1. InSbSe₃ (Cm), at 0.5 gigapascals: PW91 calculated bandgap energy 1.0 eV; vs lab value: InSbSe3 (Pnma) at ambient pressure: band gap 0.92 eV (optical measurement)
2. Ge₃Si₃N₈ (Imm2), (001) biaxial strain, ε∥ = +3%, ε⊥ = 0: HSE06@PBE calculated bandgap energy 3.3 eV
3. PbSe, sheet, +2% biaxial strain in its plane: DFT-PBEsol lowest zone-center optical phonon frequency (negative if imaginary) 14.31 1/cm
4. La₂NiAlO₆ (R-3): DFT-PBEsol average DOS within approximately ±0.2 eV of the Fermi level 0.294 states/eV per atom, spin polarisation of the electronic states near the Fermi level 99.91 %, maximum local spin moment 0.791 μB
5. K₂TeO₃ (potassium tellurate(IV)) (P-3), (0001) biaxial strain, ε∥ = -4.5%, ε⊥ = 0: DFT-PBEsol lowest zone-center optical phonon frequency (negative if imaginary) 78.51 1/cm, average ε∞ 3.088, direction-averaged n(0) 1.757, refractive index difference ne − no -0.067
6. NaV₄O₁₀ (C2/m): PBE+U a-axis length 11.69 Å, unit-cell parameter b 3.701 Å, lattice parameter c 9.301 Å, interaxial angle β in the conventional cell 91.40 °
7. Ga2AlP2Sb (P3m1): DFT-PBEsol volume per atom 23 Å^3/atom
8. HfVN₂ (P-6m2): DFT-r2SCAN theoretical density 8.919 g/cc, average nearest-neighbour interatomic distance 2.064 Å, a-axis length 3.575 Å, lattice parameter c 4.330 Å, mean distance between the vanadium site and the 4 closest atoms 2.089 Å